DFT results

Compound & Space group & Case & Method & Remark & Calculated minimum direct energy gap [eV] & lab value \\
\hline
GeSi3O8 & P3 & -1.5% biaxial strain in the (0001) plane, other dimensions held & r2SCAN+D3(BJ) & - & 5.636 & - \\
trigonal GeSi11 & P3m1, trigonal & - & HSE & - & 2.077 & - \\
orthorhombic ordered Hf0.75Ti0.25O2 & Pmm2, orthorhombic & using the Hf3ZrO8 cell parameters & r²SCAN & - & 3.014 & - \\
orthorhombic ordered PbZr0.5Ti0.5O3 & Imm2, orthorhombic & - & HSE & - & 4.292 & - \\
cubic Cu3N & Pm-3m, cubic & under uniaxial strain of -1.2% in the [001] direction & HSE & - & 1.590 & Cu3N (cubic anti-ReO3, Pm-3m): smallest direct gap 1.68 eV (film, 300 K, FTIR transmission and reflection) \\
ZnTa2O6 & P42/mnm & - & DFT-LDA & - & 2.682 & ZnTa2O6 (Pbcn): band gap 4.36 eV \\
cubic ordered AlAs0.25P0.75 & P-43m, cubic & - & RPBE & - & 1.358 & - \\
tetragonal SnTiBa2O6 & P4/mmm, tetragonal & uniaxial ε_[110] = +4.5%, ε_⊥ = 0 & HSE & - & 3.054 & - \\
trigonal ordered Hg0.5Zn0.5S & P3m1, trigonal & - & DFT-LDA & doubtful: the gap is so narrow that the bands may be crossed or inverted & 0.134 & - \\
trigonal ordered AlSe0.75S0.25 & P3m1, trigonal & (0001) biaxial strain, ε = +0.8% & LAK & - & 3.038 & - \\
alpha-berlinite AlPO4 & - & under uniaxial strain of -1.5% in the [11-20] direction & GGA-PBE & - & 5.916 & - \\
CaSrNF & R3m & +0.5% biaxial strain in the (0001) plane & HSE06@PBE & - & 2.960 & - \\
cubic ordered In0.75Ga0.25P & P-43m, cubic & under uniaxial strain of -1.2% in the [110] direction & PBE+D3(BJ) & - & 0.808 & In0.75Ga0.25P (P63mc): band gap 1.6 eV (nanostructure, 10 K, photoluminescence assigned to band-to-band emission) \\
BaSrTi2O6 & P4/mmm & -0.5% uniaxial strain along [001] & optB88-vdW & - & 2.009 & BaSrTi2O6 (alloy, Pm-3m): smallest direct gap 3.96 eV (film, optical transmittance) \\
tetragonal Al7YN8 & P4/mmm, tetragonal & - & HSE06@PBE & - & 1.675 & - \\
monoclinic Cd6S3Se2Te & Cm, monoclinic & under uniaxial strain of +1% in the [100] direction & HSE06@PBE & - & 1.184 & - \\
hexagonal ordered W0.5Mo0.5SSe & P-6m2, hexagonal & (0001) biaxial strain, ε = +3% & GGA-PBE & doubtful: the gap is so narrow that the bands may be crossed or inverted & 0.351 & W0.5Mo0.5SSe (alloy, P63/mmc): optical gap 1.74 eV (nanostructure, UV-Vis absorbance) \\
trigonal Cd3SeTe2 & P3m1, trigonal & under uniaxial strain of +2% in the [0001] direction & r²SCAN & - & 0.631 & - \\
CaMg2PBi & P3m1 & - & GGA-PBEsol & - & 0.610 & - \\
Ge3SiO8 & Cmmm & - & GW (G0W0 from PBE) & - & 4.548 & - \\
tetragonal ordered Ba0.5Ca0.5TiO3 & P4/mmm, tetragonal & +3.6% shear deformation between [110] and [001] & HSE & - & 3.560 & - \\
Sc3GaN4 & P4/mmm & - & GW (G0W0 from PBE) & - & 1.122 & - \\
rhombohedral GeTe & - & (11-20) biaxial strain, ε_∥ = -1.5%, ε_⊥ = 0 & HSE06@PBE & - & 0.587 & - \\
monoclinic ordered Sn0.75Ge0.25O & Cm, monoclinic & - & r2SCAN+rVV10 & - & 2.001 & - \\